Simulation summary

Within MACE-MPA-0 (machine-learned potential), SnTa3Ge5 (C2) is found to have a volume of 17.0 Å³/atom.

Within HSE06+D3, tantalum(V) fluoride (TaF5) (P4/n) (using the VF5 cell parameters) (remark: doubtful) is found to have a mean electron effective mass of 5.47 m_e.

CrB-type niobium monoboride (Cmcm) (uniaxially strained by +2% along [100]) was studied in PET-OMAD-S (machine-learned potential), where its volume equals 11.4 Å³/atom. In experiments on unstrained NbB (Cmcm), the volume is 11.39 Å³/atom (diffraction).

Within DFT (PBEsol), bismuth tungsten oxide (Bi2WO6) (C2/m) (remark: doubtful) is found to have a mean electron effective mass of 2.22 m_e.

Within vdW-DF-C09, KNbS2 (P-6m2) is found to have an elastic Debye temperature of 429.0 K.

IrMn (P4/mmm) (+1.5% biaxial strain in the (001) plane) was studied in r2SCAN meta-GGA, where its density of states within about 0.4 eV of the Fermi level equals 1.104 states/eV per atom, its largest spin moment on one atom equals 3.533 μB, its orbital moment of the most magnetic element equals 0.074 μB, its energy relative to the unstrained cell equals 4.395 meV/atom and its mean in-plane stress, positive in tension equals 3.069 GPa.

Mg5Pd4Fe (P4/mmm) was studied in MACE-MPA-0 (machine-learned potential) (remark: doubtful: it relaxed to a cell whose proportions differ from the given one's by over 8%), where its shear modulus (Hill average) equals 30.33 GPa, its Young's modulus (Hill average) equals 80.96 GPa, its elastic constant C11 equals 103.9 GPa, its elastic constant C12 equals 75.52 GPa, its elastic constant C13 equals 74.32 GPa and its elastic constant C33 equals 85.63 GPa.

Within DFT (PBEsol), SnZn4Mn (R3m) is found to have a formation energy of 0.17 eV/atom.

IrRu (P-3m1) (biaxial ε_∥ = -3%, (0001) plane) was studied in MACE-MPA-0 (machine-learned potential), where its volume equals 13.6 Å³/atom.

Within MS2, Ga2La (P6/mmm) (uniaxially strained by -1% along [1-100]) is found to have a density of states within about 0.2 eV of the Fermi level of 0.535 states/eV per atom, a mean Fermi velocity of 4.810 10⁵ m/s, an energy relative to the unstrained cell of 1.207 meV/atom and a uniaxial stress, positive in tension of -1.530 GPa.

Within DFT (PBEsol), Sb7O5F11 (C2) is found to have a formation energy of -2.02 eV/atom.

Within rSCAN, V2Si (I4/mmm) is found to have a volume of 12.9 Å³/atom.

SnTiSSe3 (Cm) was studied in r2SCAN+rVV10, where its density equals 5.071 g/cm³, its mean distance to the nearest neighbour equals 2.537 Å, its lattice constant a equals 13.71 Å, its lattice constant b equals 3.634 Å, its lattice constant c equals 6.465 Å and its β of the conventional cell equals 117.7 °.

PbBa2Te3 (P-3m1) was studied in HSE06 hybrid DFT, where its bulk modulus equals 34 GPa.

tungsten diphosphide (WP2) (C2/m) (+3.38% [010]/[100] shear strain) was studied in r2SCAN meta-GGA, where its density of states within about 0.2 eV of the Fermi level equals 0.269 states/eV per atom, its energy relative to the unstrained cell equals 6.392 meV/atom and its shear stress equals 4.127 GPa.

Within vdW-DF-C09, Sn3Au3AgIn2 (P3m1) is found to have a volume of 23.5 Å³/atom.

Al4Co3Ag (P4/mmm) was studied in r2SCAN+rVV10, where its volume equals 12.4 Å³/atom.

Within optB88-vdW, ZnCuSrGe2 (I-4m2) is found to have a formation energy of -0.42 eV/atom.

Within r2SCAN+D3(BJ), Ga3Se2S (P3m1) (-1.5% biaxial strain in the (0001) plane) is found to have a hole mass (harmonic mean over directions) of 0.393 m_e, an energy relative to the unstrained cell of 4.745 meV/atom and a mean in-plane stress, positive in tension of -2.115 GPa.

Within DFT (PBEsol), Ga7P2As3Sb2 (Cm) (under 0.5 GPa pressure) is found to have an onset of strong absorption (10 per μm) of 1.741 eV, a reflectance at 589 nm of 43.28 %, a refractive index at 589 nm of 4.385, an extinction coefficient at 589 nm of 1.387, a refractive index at 193 nm of 0.971 and an extinction coefficient at 193 nm of 2.548.

Within HSE06 hybrid DFT, FeNi4Zn2Sn (P4/mmm) (on the lattice of FeIr4Zn2Sn) is found to have a density of states within about 0.2 eV of the Fermi level of 0.313 states/eV per atom, a spin polarisation near the Fermi level of -18.77 % and a largest spin moment on one atom of 3.367 μB.

Within SevenNet-l3i5 (machine-learned potential), CoFe2ScC (P4/mmm) is found to have a formation energy of -0.32 eV/atom.

Within SG4, ordered W0.75Mo0.25Se2 (P-6m2) (remark: doubtful: it includes the strain energy of another functional's geometry) is found to have a formation energy of -0.64 eV/atom.

Cd2CoC10N4O8H14Cl4 (P-1) was studied in r2SCAN meta-GGA, where its bulk modulus equals 20 GPa.